Computed values

Within PBE+U, monoclinic Li10CoSn3O12 [C2] is found to have a lattice parameter a of 10.36 angstrom, a b of 9.348 angstrom, a c of 5.388 angstrom and a β (conventional cell) of 100.3 °.
Within PBE, a 2D slab of PbSnO2 (isotropic in-plane strain of +0.8%) is found to have an electron affinity of 2.2 eV.
Experiment gives KLi6BiO6 (R-3m) a volume of 10.65 Å³/atom (293 K, diffraction). rhombohedral KLi6BiO6 [R-3m] was studied in PBE+D4, where its average volume per atom equals 11 Å^3/atom.
C15b ZrNi5 ((111)-plane biaxial strain: +1.2%) was studied in PBE, where its density of states N(E) averaged over approximately E_F ± 0.2 eV equals 1.183 states/eV per atom, its spin polarization around the Fermi energy equals -25.12 %, its largest single-site spin moment (m_max) equals 0.291 Bohr magnetons, its strain energy equals 3.442 meV per atom and its average in-plane normal stress (+ tensile, − compressive) equals 3.741 GPa.
tetragonal InLiO [P4/mmm] ((001)-plane biaxial strain: +0.5%) was studied in PBEsol, where its lowest ω_opt(Γ) (< 0 if imaginary) equals 79.85 cm^-1.
rhombohedral W2MoN3 [R3] ((0001)-plane biaxial strain: -0.8%) was studied in PBEsol, where its calculated electronic band gap equals 0.0 eV.
trigonal ordered Zr0.5Ti0.5Cl3 [P-31m] was studied in LDA (remark: doubtful: it includes the strain energy of another functional's geometry), where its E_f equals -1.9 eV per atom.
orthorhombic CoAuSn8 [C222] was studied in MACE-MPA-0 (machine-learned potential) (remark: without LO-TO splitting), where its highest Γ-point phonon frequency equals 178 cm^-1.
Within PBEsol, trigonal ordered In0.5Al0.5N [P3m1] (under 1.5 GPa) is found to have an average volume per atom of 13 Å^3/atom.
Within PBE, monoclinic ordered In0.4Ga0.2Al0.4P [Cm] ((001)-plane biaxial strain: -2%) is found to have an average volume per atom of 22 Å^3/atom.
Within r2SCAN, C54-TiSi2 (under 7.5 GPa) is found to have a density of states N(E) averaged over approximately E_F ± 0.2 eV of 0.329 states/eV per atom.
rhombohedral Li2TaPO6 [R3] was studied in CHGNet 0.3.0+D3(BJ) (machine-learned potential), where its elastic stiffness coefficient c44 equals 26.25 GPa, its polycrystalline Poisson's ratio ν (Hill average) equals 0.292, its polycrystalline longitudinal elastic wave velocity v_l equals 5.237 km/s, its polycrystalline shear wave velocity equals 2.838 km/s and its θ_D^el equals 447.0 K.
tetragonal ordered KCl0.5Br0.5 [P4/mmm] was studied in LAK (remark: doubtful: it includes the strain energy of another functional's geometry), where its relative energy vs. C2/m ordering equals 6.118 meV per atom.
orthorhombic PtPdSi2 [Pmn21] was studied in PET-OMat-S (machine-learned potential), where its average volume per atom equals 15 Å^3/atom.
Within PBEsol, SnGe2 [Pnnm] (remark: without LO-TO splitting) is found to have a highest Γ-point phonon frequency of 232 cm^-1.
Measurements on BaSnP2O8 (C2/m) find a volume of 14.13 Å³/atom (293 K, diffraction). BaSnP2O8 [C2/m] was studied in SevenNet-0+D3(BJ) (machine-learned potential), where its average volume per atom equals 14 Å^3/atom.